1. FePt2Ni (P4/mmm), +0.5% biaxial strain in the (001) plane: PBEsol (remark: without LO-TO splitting) highest zone-center phonon frequency 234 cm⁻¹
2. NbInSn (Cmcm): LDA density of states within about 0.2 eV of the Fermi level 0.401 states/eV per atom
3. CuAuCo (P3m1): PBEsol (remark: without LO-TO splitting) highest zone-center phonon frequency 252 cm⁻¹
4. SnGe6Si (P3m1): PBEsol volume 23.8 Å³ per atom
5. Ta4NbMoC3 (P3m1): r2SCAN+SOC volume 13.6 Å³ per atom
6. Ga2CaB2O7 (R32), at a pressure of 2 GPa: TPSS theoretical smallest direct gap 4.185 eV
7. BaMgAg (P4/nmm): r2SCAN density 4.678 g/cm³, mean distance to the nearest neighbour 3.106 Å, lattice constant a 4.718 Å, lattice constant c 8.597 Å, mean distance from the Ag site to its 4 nearest neighbours 2.884 Å
8. ZrPt2Cu (I4/mmm): HSE06 elastic constant C13 164.7 GPa, elastic constant C33 312.1 GPa, elastic constant C44 97.19 GPa, Poisson's ratio (Hill average) 0.325, longitudinal speed of sound in a polycrystal 4.646 km/s, transverse speed of sound in a polycrystal 2.365 km/s
9. Sn2ZrS3Se3 (P3m1), -1% equibiaxial strain in (0001): rVV10 energy relative to the unstrained cell 2.035 meV/atom, mean in-plane stress, positive in tension -1.314 GPa
10. D022 Ni3Ta, -1.2% equibiaxial strain in (100): r2SCAN lowest optical phonon at the zone centre (negative if imaginary) 170.4 cm⁻¹
11. ZnLa3Mg2 (Cmmm): PET-OMat-S (machine-learned potential) (remark: without LO-TO splitting) highest zone-center phonon frequency 199 cm⁻¹
12. RhKCs2Cl6 (Fm-3m): r2SCAN volume 30.2 Å³ per atom
13. hcp Al (P63/mmc): LDA resistivity times mean free path, ρλ (in the basal plane) 4.864 10⁻¹⁶ Ω m², resistivity times mean free path, ρλ (along c) 4.397 10⁻¹⁶ Ω m², energy relative to the fcc structure 37.24 meV/atom
14. Be3ZnSe4 (Amm2): r2SCAN theoretical smallest direct gap 2.950 eV
15. AlNb (P213), in the unit cell of NbSn: HSE06 density of states within about 0.2 eV of the Fermi level 0.744 states/eV per atom
16. Cu3Hg2Ti (P-3m1): PET-OMat-S (machine-learned potential) formation energy 0.13 eV per atom
17. PbCuRh2 (Fm-3m): PBEsol density of states within about 0.2 eV of the Fermi level 0.395 states/eV per atom, mean Fermi velocity 5.111 10⁵ m/s
18. IrRuSrO6 (P312): WC density of states within about 0.2 eV of the Fermi level 0.516 states/eV per atom, spin polarisation near the Fermi level 35.60 %, largest spin moment on one atom 0.732 μB
19. CuSr2O2F (R-3m): r2SCAN+rVV10 volume 18.0 Å³ per atom
20. Al3Ru2 (I4/mmm): HSE06 volume 13.4 Å³ per atom
21. chalcopyrite ZnSiSb2: PBEsol (remark: doubtful) mean electronic relative permittivity 17.50, long-wavelength refractive index (mean over directions) 4.183
22. hcp Ni (P63/mmc), shear strain of +3% between the [1-100] and [11-20] directions: r2SCAN+SOC net magnetic moment 0.68 μB per atom [measured: unstrained Ni (phase not stated): saturation moment per atom 0.62 μB (total moment, spin plus orbital)]
23. NaSbSe2 (R-3m): r2SCAN volume 25.8 Å³ per atom
24. CrB-type ScSi (Cmcm), at 7.5 GPa: HSEsol lowest optical phonon at the zone centre (negative if imaginary) 209.6 cm⁻¹
25. YB2C2 (P4/mbm), in the unit cell of LaB2C2: MS-B86bl theoretical band gap 0.00 eV [measured: unstrained YB2C2 (P4/mbm): band gap 0 eV (a metal, no gap)]
26. Cu2RhTi (P4/mmm): LDA formation energy -0.30 eV per atom
27. CoNiSn4 (P4/mmm): LDA volume 18.9 Å³ per atom
28. PbSi4C5 (I-4m2): mBEEF volume 11.6 Å³ per atom
29. BiS2 (C2/m): LDA volume 22.9 Å³ per atom
30. CuLaBaS3 (Cmcm): PBEsol (remark: without LO-TO splitting) highest zone-center phonon frequency 307 cm⁻¹
31. Zn2AgZr3 (P4mm): LDA (remark: doubtful: it relaxed to a cell whose proportions differ from the given one's by over 8%) volume 17.7 Å³ per atom
32. Sn2ScLiO6 (R3), ε_[0001] = -2.4%, uniaxial: PET-OMat-S (machine-learned potential) volume 11.8 Å³ per atom